Simulation summary

HSE06 run on B3 AlSb, (1 1 0) surface, 15.4 Å thick layer finished: VBM depth below vacuum = 5.3 eV; vs measured: ionisation energy = 5.22 eV ((110) face)
r2SCAN+D4 run on alpha-quartz BeF2 [P3121], (0001) surface, 12.2 Å film finished: VBM depth below vacuum = 10.2 eV
GGA-PBE run on BSb, thin (110)-oriented layer, thickness ~8 Å, P replacing the outermost Sb atoms finished: VBM depth below vacuum = 4.9 eV
PBE+D3(BJ) run on hexagonal GaS [No. 186], 2D slab, 2-layer stack finished: VBM depth below vacuum = 6.0 eV; vs measured: GaS (P63/mmc): ionisation energy = 6.5 eV (ultraviolet photoemission in ultrahigh vacuum)
GGA-PBEsol run on MgLiBi [F-43m], (110) surface, 4.6 Å film (remark: doubtful: the cells may differ in a second way, such as a distortion that only some of them made, so their differences needn't come from the stated change) finished: VBM depth below vacuum = 4.3 eV
optB88-vdW run on Al2CO [P-6m2], (11-20) surface, 8.6 Å film finished: VBM depth below vacuum = 5.3 eV
HSE06@PBE run on cubic KF [No. 225], (1 1 0) surface, 3.8 Å thick layer finished: VBM depth below vacuum = 7.6 eV; vs measured: KF (Fm-3m): ionisation energy = 10.44 eV (photoelectric threshold)
PBE+D3 run on KHgAs [P63/mmc], (11-20) surface, 6.8 Å film finished: VBM depth below vacuum = 3.9 eV
PBE+D3 run on orthorhombic CdZn₄SSe₄ [No. 44], (1 0 0) surface, 4.1 Å thick layer finished: VBM depth below vacuum = 6.0 eV
r2SCAN+D3(BJ) run on monoclinic Mo₄S₅SeTe₂ [No. 8], 2D slab, layer number N = 1 (remark: doubtful) finished: VBM depth below vacuum = 5.2 eV
LDA run on orthorhombic In₂GaP₂As [No. 44], (1 0 0) surface, 8.3 Å thick layer finished: VBM depth below vacuum = 5.3 eV
vdW-DF-cx run on rock-salt ZnO [No. 225], (0 0 1) surface, 19.2 Å thick layer finished: VBM depth below vacuum = 4.9 eV; vs measured: ZnO (P63mc): ionisation energy = 8 eV (approximate)